Computed values

PET-MAD-S 1.6 (machine-learned potential) run on Si5Sn (R32) finished: lowest optical phonon at the zone centre (negative if imaginary) = 76.79 cm⁻¹
DFT-PBE run on trigonal Ho2O2Te (holmium oxytelluride) (#164), constrained to the Ho2O2Se lattice (remark: doubtful) finished: density of states within about 0.2 eV of the Fermi level = 5.433 states/eV per atom, spin polarisation near the Fermi level = -98.20 %
DFT-PBEsol run on orthorhombic Pb2ZrGeO6 (#38), biaxially strained by -1.2% in the (100) plane finished: volume = 13.3 Å³/atom
DFT-PBEsol run on rhombohedral CdCrSSe (#160) finished: volume = 18.7 Å³/atom
MACE-MPA-0 (machine-learned potential) run on LaIrSi3 (I4mm), -2.25% biaxial strain in the (110) plane, other dimensions held finished: energy relative to the unstrained cell = 20.60 meV/atom, mean in-plane stress, positive in tension = -8.387 GPa
DFT-PBEsol run on tetragonal Pb2NbSnO6 (#123) finished: volume = 13.5 Å³/atom
optB88-vdW run on cubic Ba3GeS4 (#221) finished: formation energy = -1.79 eV/atom
DFT (r2SCAN) run on Au4PbSnP4 (Amm2), -0.75% biaxial strain in the (001) plane finished: volume = 20.7 Å³/atom
DFT-PBE run on tetragonal GeSc2Te4 (#119) finished: lattice constant a = 5.916 Å, lattice constant c = 11.75 Å, density = 5.434 g/cm³, mean distance to the nearest neighbour = 2.916 Å
rev-vdW-DF2 run on monoclinic Pt3TeSSe4 (#8), P = 1 GPa finished: volume = 20.8 Å³/atom
DFT-PBEsol run on PbHgBr4, 2D sheet finished: mean distance to the nearest neighbour = 2.858 Å, height between the outermost atoms = 3.326 Å, lattice constant a = 4.176 Å, lattice constant b = 7.340 Å, mean distance from the Pb site to its 6 nearest neighbours = 3.014 Å
DFT (LDA) run on TaCo (P-6m2) finished: formation energy = 0.15 eV/atom
DFT (LDA) run on alpha-titanium (#194), biaxially strained by -1.6% in the (10-10) plane finished: volume = 15.8 Å³/atom; vs measured: unstrained Ti (P63/mmc): volume = 17.66 Å³/atom (diffraction)
DFT-PBEsol run on trigonal In3GaN4 (#156) (remark: without LO-TO splitting) finished: highest zone-center phonon frequency = 647 cm-1
DFT-PBEsol run on orthorhombic KBiNb2O6 (#38) finished: density of states within about 0.2 eV of the Fermi level = 0.390 states/eV per atom
DFT-PBE run on CdInAlO4 (R3m), +2% uniaxial strain along [0001], other dimensions held (remark: doubtful: the differences between the cells may be largely numerical noise or rounding) finished: hole mass (harmonic mean over directions) = 2.855 m_e